Computed values

HSE06 hybrid DFT run on orthorhombic silver(I) selenate (Fddd) finished: calculated largest energy gap near the Fermi level = 2.193 eV, calculated ε(lowest unoccupied) − ε(highest occupied) = 2.193 eV
HSE06 hybrid DFT run on tetragonal K2FeGeTe4 (I-42m), Ag substitutional on Fe, sublattice concentration 1/4 (remark: doubtful) finished: calculated largest energy gap near the Fermi level = 0.889 eV, calculated ε(lowest unoccupied) − ε(highest occupied) = 0.889 eV
HSE06 hybrid DFT run on Al2PSb (I-42d), As substituting for Sb, 1 in 16 finished: calculated largest energy gap near the Fermi level = 1.802 eV, calculated ε(lowest unoccupied) − ε(highest occupied) = 1.802 eV
DSH run on tetragonal Cd4AsSe2I (I-42m) finished: calculated largest energy gap near the Fermi level = 1.554 eV, calculated ε(lowest unoccupied) − ε(highest occupied) = 1.554 eV
WC run on orthorhombic Zr2TiSiO8 (Cmm2), neutral Zr vacancy (site 2 of 2), 48 atoms per supercell finished: calculated largest energy gap near the Fermi level = 1.716 eV, calculated ε(lowest unoccupied) − ε(highest occupied) = 0.090 eV
HSE06+D3(BJ) run on AsSeS (P1), neutral Se vacancy (site 2 of 2), 36-atom cell finished: calculated largest energy gap near the Fermi level = 1.968 eV, calculated ε(lowest unoccupied) − ε(highest occupied) = 1.968 eV
rVV10 run on monoclinic Pb4SnS5 (C2/m), neutral Pb vacancy (site 1 of 2), 30 atoms per supercell finished: calculated largest energy gap near the Fermi level = 0.415 eV, calculated ε(lowest unoccupied) − ε(highest occupied) = 0.415 eV; vs measured: undoped Pb0.8Sn0.2S (alloy, Pnma): band gap = 1.22 eV (295 K, diffuse reflectance)
HSE06 hybrid DFT run on rhombohedral Cd6HgTe7 (R3m), neutral Te-on-Cd antisite (site 5 of 6), 42 atoms per supercell finished: calculated largest energy gap near the Fermi level = 0.827 eV, calculated ε(lowest unoccupied) − ε(highest occupied) = 0.827 eV